Computed values

| crystal | symmetry | system | measured | method | remark | result |
|---|---|---|---|---|---|---|
| ScY2Ge2 | No. 127 | (100) face, 10.9 Å thick film | - | HISS | doubtful: it includes the strain energy of another functional's geometry | surface energy 1.58 J/m² |
| AlNi3 | No. 194 | - | AlNi3 (L1_2, Pm-3m): formation enthalpy = -36.6 kcal/mol | DFT (r2SCAN) | doubtful: it includes the strain energy of another functional's geometry | formation energy -0.42 eV per atom |
| Ga2TiZr2 | No. 127 | (101) face, 5.0 Å thick film | - | hybrid DFT (HSE06) | doubtful: it includes the strain energy of another functional's geometry | surface energy 2.08 J/m² |
| SnZnNa2S4 | No. 121 | - | SnZnNa2S4 (tetragonal, I-4): band gap = 3.1 eV | WC | - | calculated band gap 1.33 eV |
| In2NiPd | No. 225 | - | - | DFT (PBEsol) | - | bulk modulus 138 GPa |
| LaRh3 | C2/m | Ir substituting for Rh (site 3 of 3), 1 in 27 | - | DFT (PBEsol) | - | substitution energy -0.09 eV |
| Rb2TeO2F4 | C2/m | (110) surface, 10.4 Å film | - | hybrid DFT (HSE06) | - | calculated band gap 5.28 eV |
| MgH2OCl2 | No. 62 | - | - | DD-RSH-CAM | - | calculated widest gap near the Fermi level 9.153 eV; calculated gap between filled and empty levels 9.153 eV |
| TaK3Se2Po2 | No. 42 | tungsten replacing tantalum (WTa), 1-in-4 replacement | - | vdW-DF-cx | doubtful: it includes the strain energy of another functional's geometry | substitution energy 2.32 eV |
| V5Se4 | No. 87 | lanthanum replacing vanadium (La_V) (12-fold site), 1-in-15 replacement | - | HSEsol | - | density of states within about 0.4 eV of the Fermi level 0.482 states/eV per atom |
| BaSF | No. 12 | (100) face, 5.9 Å thick film | bulk BaSF (C2/m): band gap = 2.7 eV (optical reflectance) | HSE12s | - | calculated band gap 2.87 eV |
| Fe4MnTi | No. 216 | - | - | PBEsol+DMFT | - | largest lasting moment of a d shell in the paramagnet 3.311 μB; largest instantaneous moment of a d shell 3.531 μB |
| Co9Se8 | No. 139 | neutral selenium vacancy (VSe) (5-fold site), in the cobalt-rich limit, using a cell of 34 atoms | - | rev-vdW-DF2 | doubtful: it includes the strain energy of another functional's geometry | formation energy 3.93 eV |
| HgCdMg3SeTe4 | No. 8 | - | - | DFT-LDA | doubtful: it includes the strain energy of another functional's geometry | energy of mixing from Cd4HgSeTe4 and Mg4HgSeTe4 in the Imm2 structure -3.631 meV/atom |
| Hg4Cd4S5Te3 | No. 6 | neutral mercury vacancy (VHg) (site 2 of 4), 32-site supercell | - | DFT (r2SCAN) | - | mean outward shift of the defect site's first shell of neighbours -0.303 Å; largest shift of a host atom 0.374 Å |
| Al4InIr5 | No. 123 | - | - | BLYP | - | density of states within about 0.2 eV of the Fermi level 0.248 states/eV per atom |
| Zr6MoRh | I4/mmm | (100) surface, 4.6 Å film | - | hybrid DFT (HSE06) | - | work function 3.80 eV |
| NiCoRuNb | No. 47 | - | - | DFT (PBEsol) | - | density of states within about 0.4 eV of the Fermi level 0.913 states/eV per atom; spin polarisation near the Fermi level -8.56 %; largest spin moment on one atom 0.676 μB |
| ZrHf3Se6Te2 | No. 10 | - | - | HSE06+D3(BJ) | - | density of states within about 0.4 eV of the Fermi level 0.091 states/eV per atom |
| ZnCdMgO3 | No. 10 | neutral magnesium on the zinc site (MgZn) (site 1 of 2), 24-atom supercell, elemental reference states | - | hybrid DFT (HSE06) | doubtful: it includes the strain energy of another functional's geometry | formation energy -2.68 eV |
| Zr3Y4O12 | No. 2 | vanadium replacing zirconium (site 2 of 2), 1-in-6 replacement | - | r²SCAN+rVV10 | - | net spin moment of the cell 1 μB; largest spin moment on one atom 0.821 μB |
| CoFePBr | No. 25 | two-dimensional structure, 1-layer | - | rev-vdW-DF2 | doubtful | work function 3.63 eV |
| Pt3Ti3Ge2Si | No. 189 | - | - | PET-OMat-S (machine-learned potential) | - | bulk modulus 171 GPa |
| Al3NiMg2 | No. 194 | - | - | DFT-LDA | - | density of states within about 0.4 eV of the Fermi level 0.331 states/eV per atom |
| In4CdP4Se | No. 160 | - | - | PET-OMat-S (machine-learned potential) | - | bulk modulus 55 GPa |
| NbRb3Se3Te | No. 36 | - | - | DFT (r2SCAN) | - | volume 38.4 Å³ per atom |
| FrKCl2 | R-3m | (11-20) surface, 11.7 Å film | - | PBEsol+SOC | - | surface energy 0.21 J/m² |
| Cd2SnS4 | I-4 | - | - | hybrid DFT (HSE06) | - | density 4.274 g/cm³; mean distance to the nearest neighbour 2.447 Å; lattice constant a 5.637 Å; lattice constant c 11.54 Å; mean distance from S to its 3 nearest neighbours 2.506 Å |
| Al2Zn2Sr | No. 139 | - | - | DFT (PBEsol) | - | elastic constant C33 105.8 GPa; elastic constant C44 52.80 GPa; Poisson's ratio (Hill average) 0.213; longitudinal speed of sound in a polycrystal 5.215 km/s; transverse speed of sound in a polycrystal 3.149 km/s; elastic Debye temperature 382.2 K |
| Hf2S3Se | No. 11 | two-dimensional structure, 3 monolayers | - | HSE06+D3 | - | electron affinity 4.98 eV |
| NiNbGe | No. 62 | - | - | PET-MAD-S 1.6 (machine-learned potential) | - | volume 14.2 Å³ per atom |
| SnGeTe2 | Fdd2 | (100) surface, 15.1 Å film | - | hybrid DFT (HSE06) | - | ionization energy 4.70 eV |